A neutral Co-on-Zr antisite (14-fold site) in trigonal CoZr6Se2 (P31m) (27 atoms per supercell, pure elements as reference) was studied in PBEsol, where its ΔEf equals 1.2 eV.
The (100) face of orthorhombic ZnMgSe2 (Pmn21) (6.1-Å-thick slab) was studied in r2SCAN, where its CBM depth below vacuum equals 3.2 eV.
Within PBEsol, the (100) face of tetragonal TiCeGe (P4/nmm) (8.0-Å-thick slab) is found to have a γ_surf of 1.5 J m⁻².
The (100) face of tetragonal PtRuW2 (I4/mmm) (7.8-Å-thick slab) was studied in BEEF-vdW (remark: doubtful), where its electronic density of states near the Fermi level (within about 0.2 eV) equals 0.928 states/eV per atom.
Within r2SCAN, a neutral Pd vacancy defect (site 4 of 5) in tetragonal Pd14CrV (P4/mmm) (32-atom supercell) (remark: doubtful) is found to have a total magnetization of the cell of 7.341 Bohr magnetons.
The (110) face of tetragonal Ag3Zr2 (I4/mmm) (7.1-Å-thick slab) was studied in PBEsol, where its electronic density of states near the Fermi level (within about 0.2 eV) equals 0.941 states/eV per atom.
Within r2SCAN, the (10-10) face of rhombohedral PtCo2Ir (R-3m) (7.6-Å-thick slab) is found to have a γ_surf of 2.3 J m⁻².
Within PBEsol, the (010) face of monoclinic CrSrBaO4 (P21/m) (11.5-Å-thick slab) is found to have a largest atomic spin magnetic moment of 1.480 Bohr magnetons.
Within LDA, a (11-20) film of Zr4CSb2As (about 7 Å thick, with Bi for the outermost Sb) is found to have a calculated bandgap of 0.0 eV.
A Si atom occupying a C lattice site (next to 3 Ta and 3 V) in rhombohedral CrVTaC2 (R3m) (site fraction 1/14) was studied in r2SCAN+rVV10, where its electronic density of states near the Fermi level (within about 0.4 eV) equals 0.599 states/eV per atom.
A Cl atom occupying a S lattice site (2-fold site) in monoclinic AlInS2 (C2/m) (site fraction 1/16) was studied in r2SCAN+SOC (remark: doubtful: it includes the strain energy of another functional's geometry), where its ΔE_sub equals -0.3 eV.
Within PBEsol, neutral C at an interstitial site in hexagonal Sc2TeSe (P-6m2) (48-atom supercell) is found to have an electronic density of states near the Fermi level (within about 0.4 eV) of 0.672 states/eV per atom.
Experimentally, GaNb3 (Pm-3n) has a volume of 17.21 Å³/atom (diffraction). Within r2SCAN, A15 GaNb3 is found to have a V/N of 17 Å3/atom.
Within SOGGA, a Cl atom occupying an O lattice site (site 1 of 2) in monoclinic Ni2CoNaO6 (C2/m) (site fraction 1/30) (remark: doubtful: it includes the strain energy of another functional's geometry) is found to have a ΔE_sub of 1.3 eV.
monoclinic AgSrO2 (C2/m) was studied in N12-SX, where its directional harmonic mean hole mass ⟨1/mh*⟩⁻¹ equals 0.805 m₀.
A Hf atom occupying a Ti lattice site in trigonal Al2Ta5TiC4 (P3m1) (site fraction 1/4) was studied in r2SCAN-L, where its electronic density of states near the Fermi level (within about 0.4 eV) equals 0.291 states/eV per atom.
The (010) surface of CdZnS2 (Cm) (3.9 Å film) was studied in PBEsol, where its γ_surf equals 0.4 J m⁻².
Within r2SCAN+D3(BJ), a neutral Al vacancy defect in tetragonal AlRu4Ti5 (P4/mmm) (40-atom supercell) is found to have an electronic density of states near the Fermi level (within about 0.4 eV) of 0.415 states/eV per atom.
Within LDA, Sc10In3Sb3 (P-62m) is found to have an electronic density of states near the Fermi level (within about 0.4 eV) of 0.870 states/eV per atom.
Within PBEsol+SOC, a sheet of Ca2MnBr6 (C2/m) (1 layer) is found to have a CBM depth below vacuum of 4.3 eV.
Within r2SCAN, a neutral P vacancy (site 3 of 7) in Ga5Al2P7 (R3m) (42-atom cell) (remark: doubtful) is found to have a total magnetization of the cell of 1 Bohr magnetons and a largest atomic spin magnetic moment of 0.106 Bohr magnetons.
cubic CrNb (Pm-3m) was studied in WC, where its calculated bandgap equals 0.0 eV.
trigonal GaIn2TeSe2 (P3m1) was studied in TPSS (remark: doubtful: it includes the strain energy of another functional's geometry), where its ΔEf equals -0.4 eV atom⁻¹.
Within LDA, the (11-20) face of rhombohedral rubidium hexafluoridobromate(V) (R-3m) (7.8-Å-thick slab) (remark: doubtful: it includes the strain energy of another functional's geometry) is found to have a γ_surf of 0.1 J m⁻².